{"compound": "BaSrTi2O6", "space_group": "P4/mmm", "method": "PW91", "volume [Å³/atom]": 12.6}
{"compound": "Sr2RuSnO6", "space_group": "P4/mmm", "method": "SevenNet-l3i5 (machine-learned potential)", "lowest optical phonon at the zone centre (negative if imaginary) [cm⁻¹]": -168.0}
{"compound": "Mn2RhCoGe2", "space_group": "P-6m2", "method": "PET-OMat-S (machine-learned potential)", "shear modulus (Hill average) [GPa]": 42.10, "Young's modulus (Hill average) [GPa]": 114.4, "elastic constant C11 [GPa]": 249.6, "elastic constant C12 [GPa]": 157.7, "elastic constant C13 [GPa]": 73.11, "elastic constant C33 [GPa]": 168.6}
{"compound": "ordered ZrSe0.5Te1.5", "space_group": "P3m1", "system": "-0.5% biaxial strain in the (0001) plane", "method": "rev-vdW-DF2", "energy relative to the unstrained cell [meV/atom]": 0.527, "mean in-plane stress, positive in tension [GPa]": -0.568}
{"compound": "Sc4Te2Se", "space_group": "R-3m", "system": "-1% biaxial strain in the (0001) plane", "method": "PET-OMAD-S (machine-learned potential)", "volume [Å³/atom]": 23.2}
{"compound": "TlAlAs2", "space_group": "P4/mmm", "system": "at 1.5 GPa", "method": "PBE+D3(BJ)", "volume [Å³/atom]": 20.8}
{"compound": "HfSiO4", "space_group": "F-43m", "system": "on the lattice of TiSiO4", "method": "DFT-PBE", "lowest optical phonon at the zone centre (negative if imaginary) [cm⁻¹]": -206.9, "mean electronic relative permittivity": 2.222, "long-wavelength refractive index (mean over directions)": 1.490, "birefringence (extraordinary less ordinary index)": 0.000, "experimental value": "unstrained HfSiO4 (phase not stated): electronic permittivity = 3.8"}
{"compound": "Ta2W3N5", "space_group": "Cm", "system": "+1.5% biaxial strain in the (010) plane", "method": "DFT-PBEsol", "volume [Å³/atom]": 10.5}
{"compound": "cubic antiperovskite Ca3NP", "method": "GW (G₀W₀@PBE)", "calculated band gap [eV]": 1.75}
{"compound": "In2GaAlO6", "space_group": "R3", "method": "DFT-PBE", "calculated band gap [eV]": 1.95}
{"compound": "FeNi3B4", "space_group": "Cm", "system": "+1.5% shear strain between [010] and [001]", "method": "SevenNet-0 (machine-learned potential)", "energy relative to the unstrained cell [meV/atom]": 0.441, "shear stress [GPa]": 1.176}
{"compound": "wurtzite BN", "method": "DFT-PBE", "static dielectric constant": 6.9, "experimental value": "BN (phase not stated): static permittivity = 4.2 (ceramic, 298 K, at 1 MHz)"}
{"compound": "CaSrO4", "space_group": "C2/m", "method": "DFT-PBEsol", "bulk modulus [GPa]": 80}
{"compound": "ordered AlAs0.875Sb0.125", "space_group": "Pm", "system": "+1.2% uniaxial strain along [010]", "method": "GFN1-xTB (tight binding)", "energy relative to the unstrained cell [meV/atom]": 0.692, "uniaxial stress, positive in tension [GPa]": 0.795}
{"compound": "Na6SnWO8", "space_group": "P2", "system": "+2.4% biaxial strain in the (001) plane", "method": "DFT-PBEsol", "remark": "doubtful", "hole mass (harmonic mean over directions) [m_e]": 2.604}
{"compound": "SnC2O6", "space_group": "C2", "method": "DFT-PBEsol", "remark": "without LO-TO splitting", "highest zone-center phonon [cm-1]": 1124}
{"compound": "Ba2SrTi2SnO9", "space_group": "Cmmm", "method": "MACE-MPA-0 (machine-learned potential)", "lowest optical phonon at the zone centre (negative if imaginary) [cm⁻¹]": -234.8}
{"compound": "CdIn2Se4", "space_group": "I-42m", "system": "+2.4% biaxial strain in the (001) plane", "method": "TPSS", "calculated band gap [eV]": 0.86, "experimental value": "unstrained CdIn2Se4 (pseudocubic, P-42m): band gap = 1.61 eV (300 K, indirect, optical)"}
{"compound": "ScAuSi", "space_group": "P-6m2", "method": "DFT-PBEsol", "remark": "doubtful", "density of states within about 0.4 eV of the Fermi level [states/eV per atom]": 0.231}
{"compound": "Fe8Co5Ni3", "space_group": "P2/m", "system": "-0.8% biaxial strain in the (001) plane", "method": "DFT-PBEsol", "density of states within about 0.4 eV of the Fermi level [states/eV per atom]": 0.955, "spin polarisation near the Fermi level [%]": -66.78, "largest spin moment on one atom [μB]": 2.744}
{"compound": "NiAs-type PtSb", "space_group": "P6_3/mmc", "system": "-2% biaxial strain in the (11-20) plane", "method": "PET-OMAD-S (machine-learned potential)", "volume [Å³/atom]": 20.3, "experimental value": "unstrained PtSb (P63/mmc): volume = 20.20 Å³/atom (diffraction)"}
{"compound": "CdAl2GeO6", "space_group": "R3", "method": "DFT-PBE", "lattice constant a [Å]": 5.083, "lattice constant c [Å]": 13.45, "density [g/cm³]": 5.546, "mean distance to the nearest neighbour [Å]": 1.920, "shortest distance from Ge to its first shell of neighbours [Å]": 1.902, "longest distance from Ge to its first shell of neighbours [Å]": 2.026}
{"compound": "NbZr2O6", "space_group": "P-3m1", "system": "+1.2% biaxial strain in the (0001) plane", "method": "WC", "calculated band gap [eV]": 0.00}
{"compound": "CoNiO2", "space_group": "P2/m", "system": "-3% biaxial strain in the (010) plane", "method": "DFT-PBE", "volume [Å³/atom]": 9.1}
{"compound": "Li2PdH4", "space_group": "I4/mmm", "system": "+3% biaxial strain in the (001) plane", "method": "DFT-PBE", "remark": "without LO-TO splitting", "highest zone-center phonon [cm-1]": 1864}
{"compound": "Si5Ge11", "space_group": "P3m1", "method": "DFT-HSE06", "calculated band gap [eV]": 0.80}
{"compound": "Ta2Nb4CN2", "space_group": "C2", "system": "-1% uniaxial strain along [001]", "method": "SCAN", "calculated band gap [eV]": 0.00}
{"compound": "K3ScV2O8", "space_group": "P-3m1", "method": "PBE+U", "formation energy [eV/atom]": -2.71}
{"compound": "La2ScLuO6", "space_group": "Pm", "method": "DFT-PBE", "remark": "doubtful", "hole mass (harmonic mean over directions) [m_e]": 2.342}
{"compound": "SrPbTi2O6", "space_group": "P4mm", "method": "DFT-PBEsol", "remark": "without LO-TO splitting", "highest zone-center phonon [cm-1]": 760}
{"compound": "Tl2CrV3O8", "space_group": "C2/m", "method": "PBE+U", "largest spin moment on one atom [μB]": 3.040}
{"compound": "FeCrB7C", "space_group": "Pm", "method": "DFT (LDA)", "density of states within about 0.2 eV of the Fermi level [states/eV per atom]": 0.382}